DFT results

DFT-PBEsol gives cubic boron phosphide (Fm-3m, cubic) a density of states within about 0.2 eV of the Fermi level of 0.376 states/eV per atom and a mean Fermi velocity of 10.93 10⁵ m/s. PET-OMat-S (machine-learned potential) gives In6P3Sb2As (C2/m) a transverse speed of sound in a polycrystal of 1.917 km/s and an elastic Debye temperature of 221.0 K. PBEsol+D3 gives cubic boron nitride (F-43m, cubic) (+3% [110]/[001] shear strain) a calculated smallest direct gap of 8.295 eV. Measurements on BN (hexagonal (h-BN), P63/mmc) find a smallest direct gap of 6.45 eV (film, doped, 300 K, photocurrent excitation spectroscopy). PET-MAD-S 1.6 (machine-learned potential) gives tetragonal AgAl2YZn (I4mm, tetragonal) a bulk modulus of 84 GPa. DFT-HSE06 predicts that WAlO4 (C2/m) (+1% biaxial strain in the (010) plane) has a lowest optical phonon at the zone centre (negative if imaginary) of 155.4 cm⁻¹. DFT-HSE06 predicts that cubic CoMo3 (Pm-3n, cubic) has a density of states within about 0.4 eV of the Fermi level of 0.580 states/eV per atom, a spin polarisation near the Fermi level of -2.54 % and a largest spin moment on one atom of 2.248 μB. PET-OMat-S (machine-learned potential) gives rhombohedral Mg2Zn3 (R-3m, rhombohedral) an elastic constant C44 of 21.10 GPa, a Poisson's ratio (Hill average) of 0.332, a longitudinal speed of sound in a polycrystal of 3.992 km/s, a transverse speed of sound in a polycrystal of 2.004 km/s and an elastic Debye temperature of 255.4 K. r²SCAN+D3(BJ) predicts that rhombohedral zirconium ditelluride (R-3m, rhombohedral) (biaxial ε∥ = +0.5%, (0001) plane) (remark: without LO-TO splitting) has a highest zone-center phonon frequency of 213 cm-1. PET-OMat-S+D3(BJ) (machine-learned potential) predicts that trigonal Al5AsInSb5 (P3m1, trigonal) (at 6 gigapascals) has a lowest optical phonon at the zone centre (negative if imaginary) of 18.59 cm⁻¹. DFT-PBEsol predicts that cubic Al2MnV (F-43m, cubic) has a calculated band gap of 0.28 eV. r²SCAN+rVV10 predicts that monoclinic AlBiGaSb (Cc, monoclinic) has a mean electron effective mass of 0.02 m_e. rev-vdW-DF2 gives La2Cr4SiGe3C2 (I4mm) a net magnetic moment of 0.38 μB/atom. DFT (LDA) gives monoclinic BeSSe5Zn5 (Pm, monoclinic) (at 1.5 gigapascals) a calculated band gap of 1.47 eV. DFT (LDA) predicts that trigonal As3B4In2Sb3 (P3m1, trigonal) has a formation energy of 0.30 eV/atom. PBEsol+DMFT gives monoclinic NiPdTe4 (P2/m, monoclinic) (+2.25% [001]/[010] shear strain) a largest lasting moment of a d shell in the paramagnet of 0.078 μB, a largest instantaneous moment of a d shell of 1.012 μB and a mass enhancement of the quasiparticles of 1.092. MVS predicts that rhombohedral scandium aluminate (R3c, rhombohedral) has a hole mass (harmonic mean over directions) of 1.125 m_e. MS2 predicts that rhombohedral CCaP2 (R-3m, rhombohedral) has a formation energy of -0.03 eV/atom. HISS predicts that hexagonal Au3InSn2 (P-6m2, hexagonal) has a density of states within about 0.2 eV of the Fermi level of 0.307 states/eV per atom. DFT-PBEsol gives Sc2GaN3 (P21/m) (remark: without LO-TO splitting) a highest zone-center phonon frequency of 660 cm-1. DFT-HSE06 gives tetragonal CoIrSi2Y (I-4m2, tetragonal) a formation energy of -0.99 eV/atom. DFT-r2SCAN predicts that rhombohedral GePb2Sn (R-3m, rhombohedral) has a density of states within about 0.2 eV of the Fermi level of 0.178 states/eV per atom. DFT-r2SCAN gives tetragonal MgTe2Zn (I-42d, tetragonal) a lattice constant a of 6.313 Å, a lattice constant c of 12.50 Å, a density of 4.599 g/cm³ and a mean distance to the nearest neighbour of 2.693 Å. r²SCAN+D3(BJ) predicts that LiMgH3 (R3c) has a formation energy of -0.36 eV/atom. HSE12 predicts that rhombohedral Ba2Mn2O8Sr (R-3m, rhombohedral) (ε_biax = +1.5% in the (0001) plane, all other strains zero) has a largest spin moment on one atom of 1.671 μB, an energy relative to the unstrained cell of 3.452 meV/atom and a mean in-plane stress, positive in tension of 2.369 GPa. DFT-PBEsol predicts that D019 Ni3Sn has a formation energy of -0.22 eV/atom. In experiments on Ni3Sn (P63/mmc), the formation enthalpy is -99.6 kJ/mol (LT, 298 K, nominal composition Ni0.74Sn0.26, tin solution calorimetry). MACE-MPA-0 (machine-learned potential) predicts that Sr2AgIn3 (Cm) has a shear modulus (Hill average) of 18.28 GPa, a Young's modulus (Hill average) of 46.12 GPa, a Poisson's ratio (Hill average) of 0.262, a longitudinal speed of sound in a polycrystal of 3.094 km/s, a transverse speed of sound in a polycrystal of 1.758 km/s and an elastic Debye temperature of 188.6 K. DFT-PBEsol gives orthorhombic MgSiSr (Pnma, orthorhombic) a shear modulus (Hill average) of 35.36 GPa, a Young's modulus (Hill average) of 84.75 GPa, a Poisson's ratio (Hill average) of 0.199, a longitudinal speed of sound in a polycrystal of 5.471 km/s, a transverse speed of sound in a polycrystal of 3.356 km/s and an elastic Debye temperature of 378.8 K. DFT-r2SCAN predicts that tetragonal AgGaPtZn (P4mm, tetragonal) has a resistivity times mean free path, ρλ (along c) of 10.44 10⁻¹⁶ Ω m². PET-OMAD-S (machine-learned potential) predicts that trigonal Ga2In2NSb3 (P3m1, trigonal) has a formation energy of 0.12 eV/atom. DFT-r2SCAN predicts that BaLaZn2Si2 (P-3m1) (+2% biaxial strain in the (0001) plane) has a density of states within about 0.2 eV of the Fermi level of 0.538 states/eV per atom, an energy relative to the unstrained cell of 8.489 meV/atom and a mean in-plane stress, positive in tension of 2.692 GPa. DFT-r2SCAN predicts that AlB2-type VB2 (P6/mmm) has a phonon-limited resistivity at 300 K of 8.1 μΩ cm. Experimentally, VB2 (P6/mmm) has a resistivity of 23 μΩ cm (298 K). DFT-PBEsol predicts that monoclinic Nb2PtTa2 (Cm, monoclinic) (uniaxial strain ∥ [010]: +2.4%) has a density of states within about 0.2 eV of the Fermi level of 0.793 states/eV per atom, an energy relative to the unstrained cell of 5.245 meV/atom and a uniaxial stress, positive in tension of 3.898 GPa.